First-principles data

Task: estimate the r2SCAN result for ScIn4GaN6 in #8.
Answer: lattice constant a 12.70 Å, lattice constant b 3.472 Å and lattice constant c 8.235 Å

Task: estimate the r2SCAN result for Ti substituting for Nb (site 1 of 2) in Nb3Ni5Sb5 in C2 (1 in 6).
Answer: lattice constant a 13.06 Å, lattice constant b 5.923 Å, lattice constant c 9.269 Å, mean distance from the doped site to its 4 nearest neighbours 2.479 Å and change in volume per atom -0.320 %

Q: What does r2SCAN give for Ba substituting for Y in M-YTaO4 in C2/c (1 in 4)?
A: The lattice constant a is 7.061 Å, the lattice constant b is 11.27 Å, the lattice constant c is 5.098 Å, the mean distance from the doped site to its 8 nearest neighbours is 2.605 Å and the change in volume per atom is 6.403 %.

Task: estimate the r2SCAN result for Cd2Zn2Se3Te in R3m.
Answer: lattice constant a 4.249 Å and lattice constant c 41.80 Å

Q: What does r2SCAN give for Te substituting for As (next to 4 Ga) in InGa2As3 in P31m (1 in 18)?
A: The lattice constant a is 7.184 Å, the lattice constant c is 6.770 Å, the mean distance from the doped site to its 4 nearest neighbours is 2.746 Å and the change in volume per atom is 2.634 %.

Task: estimate the r2SCAN result for beta-PtO2 in Pnnm.
Answer: lattice constant a 4.510 Å, lattice constant b 4.531 Å, lattice constant c 3.146 Å, density 11.73 g/cm³, mean distance to the nearest neighbour 2.004 Å and shortest distance between two atoms 2.004 Å
Measurements on PtO2 (Pnnm) find a = 4.484, b = 4.539, c = 3.136 Å (experimental value quoted from Range et al. 1987, on the paper's own axes). Measurements on PtO2 (P-3m1) find a density of 10.2 g/cm³.

Q: What does r2SCAN give for a Ti-on-Ta substitution in half-Heusler TaCoSn in #216 (1-in-8 replacement)?
A: The lattice constant a is 5.921 Å, the mean distance from the doped site to its 4 nearest neighbours is 2.591 Å and the change in volume per atom is -0.047 %.

Task: estimate the r2SCAN result for In3Ga4P5As2 in R3m.
Answer: lattice constant a 4.030 Å and lattice constant c 69.52 Å

Task: estimate the PBEsol result for Sr2Zn7Al in #21.
Answer: lattice constant a 6.039 Å, lattice constant b 6.057 Å and lattice constant c 10.72 Å

Task: estimate the r2SCAN result for alpha-cristobalite beryllium difluoride in #92.
Answer: lattice constant a 4.691 Å and lattice constant c 6.345 Å

Q: What does r2SCAN give for KTlCu2Cl4 in #23?
A: The lattice constant a is 7.448 Å, the lattice constant b is 7.453 Å, the lattice constant c is 7.634 Å, the density is 4.015 g/cm³, the mean distance to the nearest neighbour is 2.385 Å and the shortest distance between two atoms is 2.124 Å.

Task: estimate the r2SCAN result for a Pb-on-Al substitution (site 4 of 4) in Al3P2As in #115 (1-in-24 replacement).
Answer: lattice constant a 3.941 Å, lattice constant c 16.73 Å, mean distance from the doped site to its 4 nearest neighbours 2.727 Å and change in volume per atom 1.652 %

Task: estimate the r2SCAN result for Zn substituting for Ag in Hf2AgCu in P4mm (1 in 8).
Answer: lattice constant a 3.330 Å, lattice constant c 6.475 Å, mean distance from the doped site to its 9 nearest neighbours 2.783 Å and change in volume per atom -0.409 %

Task: estimate the r2SCAN result for a Hf-on-Sc substitution in ScTi3 in #194 (1-in-6 replacement).
Answer: lattice constant a 6.072 Å, lattice constant c 4.713 Å, mean distance from the doped site to its 12 nearest neighbours 2.992 Å and change in volume per atom -0.236 %

Task: estimate the r2SCAN result for S substituting for Te (site 3 of 5) in Cd4ZnTe5 in Cm (1 in 15).
Answer: lattice constant a 15.02 Å, lattice constant b 4.533 Å, lattice constant c 11.14 Å, mean distance from the doped site to its 4 nearest neighbours 2.539 Å and change in volume per atom -2.194 %

Q: What does PBEsol give for a (001) film of Au5Zn2Ga2 (about 10 Å thick (on the ordered crystal's own axes))?
A: The lattice constant a is 4.049 Å, the lattice constant b is 14.39 Å, the mean distance to the nearest neighbour is 2.567 Å and the height between the outermost atoms is 8.418 Å.